First-principles data

Formula; Space group; Case; experiment; Method; Remark; Calculated band-gap energy [eV]
Mg7Si4O14(OH)2; C2; -; -; vdW-DF-cx; -; 4.5
AuI (gold monoiodide); P42/ncm; -; -; B3LYP; it relaxed far from the starting structure; 4.4
KH3Se2O6 (potassium trihydrogen selenite); Pbcn; at the r2SCAN+rVV10 geometry; optical gap 4.88 eV (single crystal, 293 K, optical absorption edge); hybrid DFT (HSE06); -; 6.1
inverse spinel magnesium ferrite; Imma; -; -; HSE06+D3; D3 may have made this false; 2.7
NaBaP3O9; P212121; -; -; HSE06+D3; -; 7.6
zinc molybdenum oxide (Zn2Mo3O8); P63mc; cell and ions relaxed in r2SCAN+U; band gap 1.55 eV (single crystal, photoelectrochemical photocurrent spectrum); hybrid DFT (HSE06); -; 2.9
Ce2O3 (cerium sesquioxide); P-3m1; -; band gap 2.4 eV; HSEsol; -; 2.6
2H-molybdenum diselenide; -; -; band gap 1.1 eV (layer-type); r²SCAN0; -; 2.4
MgIn2S4 (magnesium indium sulfide); Imma; based on the r2SCAN crystal structure; -; PBEsol-1/2; -; 2.2
Ba4B11O20F; Cmc21; -; -; RPBE; it relaxed far from the starting structure; 5.0
monoclinic neodymium dititanate; P21; -; -; HSEsol; 4f levels left out; 4.6
roquesite (copper indium sulfide); -; -; band gap 1.5 eV (optical absorption and thermoreflectance); BLYP; -; 0.0